Computed values

NbPtGa (F$\bar{4}$3m) / DFT-LDA / volume 18 Å³ per atom
SnGe$_{3}$C$_{2}$ (P3m1) / PET-OMAD-S (machine-learned potential) / volume 17 Å³ per atom
SnGe$_{9}$ (I$\bar{4}$m2) / MACE-MPA-0 (machine-learned potential) / volume 24 Å³ per atom
WSnO$_{4}$ (P2$_{1}$3) / r²SCAN+rVV10 / volume 16 Å³ per atom; vs observed: WSnO4 (Pnna): volume = 13.65 Å³/atom (diffraction)
B2 RhAl (Pm$\bar{3}$m), uniaxial strain ε = +2% along [110] / GGA-PBEsol / volume 13 Å³ per atom
Rb$_{4}$Au$_{4}$Se$_{2}$TeS (Imm2) / GGA-PBEsol / volume 33 Å³ per atom
In2Ga2PAs3 (R3m) / DFT-LDA / volume 24 Å³ per atom
Y$_{4}$ZrNbZn$_{6}$ (C2/m) / r²SCAN / volume 20 Å³ per atom